Simulation summary

Formula & Space group & System & measured & Theory & Remark & Result \\
\hline
Ti$_{2}$Co$_{3}$Sn$_{2}$ & R3m & aluminum on the cobalt site (site 2 of 3), substituted fraction x = 1/12 & - & r²SCAN & - & lattice constant a 4.265 Å; lattice constant c 20.71 Å; mean distance from the doped site to its 11 nearest neighbours 2.769 Å; change in volume per atom 2.564 % \\
Pd$_{2}$AuAg$_{2}$In$_{2}$(100) & C2/m & film 9.1 angstroms in thickness & - & r²SCAN & - & mean distance to the nearest neighbour 2.753 Å; distance between the film's outermost nuclei 8.333 Å; shortest distance between two atoms 2.666 Å \\
In$_{4}$AlP$_{4}$As(100) & I-4m2 & film 6.2 angstroms in thickness & - & PET-OMat-S (machine-learned potential) & - & surface energy 0.63 J/m2 \\
KInGe2O6 & C2/c & - & - & r²SCAN & - & shortest distance between two atoms 1.720 Å \\
Al$_{5}$PAsSb$_{3}$(010) & Imm2 & film 8.4 angstroms in thickness & - & r2SCAN+D3(BJ) & doubtful: it includes the strain energy of another functional's geometry & surface energy 0.83 J/m2 \\
LaFeSn$_{3}$ & I4mm & - & - & PBEsol & - & bulk modulus 82 GPa \\
YGaCu2O4 & Imm2 & - & - & r²SCAN & - & formation energy -2.00 eV/atom \\
Pb$_{3}$SnSe$_{4}$(010) & C2/m & film 4.3 angstroms in thickness & - & r²SCAN & - & electron affinity 3.20 eV \\
La$_{2}$Pt$_{2}$Ge$_{3}$ & P2$_{1}$/m & calcium on the lanthanum site (9-fold site), substituted fraction x = 1/8 & - & HSE12s & - & density of states within about 0.4 eV of the Fermi level 0.301 states/eV per atom \\
Ti$_{2}$C & I4$_{1}$/amd & boron on the carbon site, substituted fraction x = 1/8 & - & AM05 & - & density of states within about 0.4 eV of the Fermi level 0.568 states/eV per atom \\
CrGaSe$_{3}$ & Cmc2$_{1}$ & - & - & HSE06 & - & largest spin moment on one atom 3.167 μB \\
TiRu$_{2}$IrCo$_{4}$ & C2/m & neutral titanium vacancy, 32-atom supercell & - & PBEsol & doubtful: the cell isn't fully relaxed & density of states within about 0.4 eV of the Fermi level 1.372 states/eV per atom; spin polarisation near the Fermi level 0.44 %; net spin moment of the cell 0.747 μB; largest spin moment on one atom 0.674 μB \\
GaAl$_{5}$P$_{4}$As$_{2}$ & Cm & - & - & r²SCAN & - & lattice constant a 14.52 Å; lattice constant b 3.907 Å; lattice constant c 9.329 Å \\
HfRuSi(100) & Pnma & film 6.4 angstroms in thickness & - & r2SCAN+D3(BJ)-ATM & - & work function 4.67 eV \\
wolframite-type MgMoO$_{4}$ & - & titanium on the molybdenum site, substituted fraction x = 1/4 & - & r2SCAN+D3(BJ)-ATM & - & net spin moment of the cell 2 μB; largest spin moment on one atom 0.766 μB \\
CoPt2 & Cmcm & - & - & SevenNet-l3i5 (machine-learned potential) & - & volume 14.3 Å³/atom \\
B20 CoSi & P2$_{1}$3 & aluminum on the cobalt site, 3.12% Al substitution & - & r²SCAN & - & lattice constant a 4.398 Å; mean distance from the doped site to its 13 nearest neighbours 2.551 Å; change in volume per atom 1.066 % \\
Ga$_{4}$BP$_{4}$Sb & - & (11-20)-oriented slab, film thickness ~8 Å, plane indexed on the ordered lattice, N replacing the outermost P atoms & - & HISS & - & computed band gap 1.03 eV \\
Ga$_{2}$AlB$_{2}$As$_{5}$ & R3m & tin on the gallium site (site 2 of 2), substituted fraction x = 1/6 & - & PET-OMat-S (machine-learned potential) & - & substitution energy 1.20 eV \\
A15 Mo$_{3}$Ir & - & gold on the molybdenum site, substituted fraction x = 1/24 & - & MS-PBEl & doubtful: it includes the strain energy of another functional's geometry & substitution energy 0.84 eV \\
Hf4Fe & I4/m & - & - & PBEsol & without LO-TO splitting & highest zone-center phonon 174 cm-1 \\
ScZrP$_{2}$(110) & P4/mmm & film 10.5 angstroms in thickness & - & r²SCAN & - & surface energy 0.80 J/m2 \\
Li$_{4}$MgCdCo$_{2}$N$_{4}$ & Pm & - & - & r²SCAN & not the ground state & density 4.542 g/cm³; mean distance to the nearest neighbour 2.057 Å; lattice constant a 6.094 Å; lattice constant b 3.506 Å; lattice constant c 6.132 Å; β of the conventional cell 109.2 ° \\
Sn3Ge4C & P3m1 & (11-20) surface, 4.0 Å film & - & r2SCAN+rVV10 & - & surface energy 0.75 J/m2 \\
Pt$_{2}$PdSi$_{4}$(11-20) & R-3m & film 9.6 angstroms in thickness & - & HSE06 & - & density of states within about 0.2 eV of the Fermi level 0.230 states/eV per atom \\
MgCdZnSe$_{3}$ & Cm & - & - & PBEsol & - & computed widest gap near the Fermi level 1.294 eV; computed gap between filled and empty levels 1.294 eV \\
In$_{2}$GaAl$_{3}$N$_{6}$ & Pm & - & - & PET-OMat-S (machine-learned potential) & - & bulk modulus 159 GPa \\
CaV$_{2}$O$_{6}$ & C2/c & - & CaV2O6 (C2/m): highest zone-centre phonon 958 cm⁻¹ (powder, Raman spectroscopy) & PET-OMAD-S+D3(BJ) (machine-learned potential) & without LO-TO splitting & highest zone-center phonon 970 cm-1 \\
In$_{3}$GaAlSb$_{5}$(100) & Imm2 & film 4.5 angstroms in thickness & - & HISS & - & computed smallest direct gap 1.676 eV \\
Ag$_{7}$In$_{3}$ & P-1 & neutral silver vacancy (site 4 of 4), 30-atom supercell & - & LDA & - & density of states within about 0.4 eV of the Fermi level 0.306 states/eV per atom \\
Y$_{5}$P$_{4}$S & - & (100)-oriented slab, approximately 9 Å thick, {310} in cubic notation, with scandium replacing the outermost yttrium & - & PBEsol & - & density of states within about 0.2 eV of the Fermi level 0.266 states/eV per atom \\
K$_{2}$CdO$_{2}$(010) & Pbcn & film 12.3 angstroms in thickness & - & HSE06 & - & computed smallest direct gap 2.190 eV \\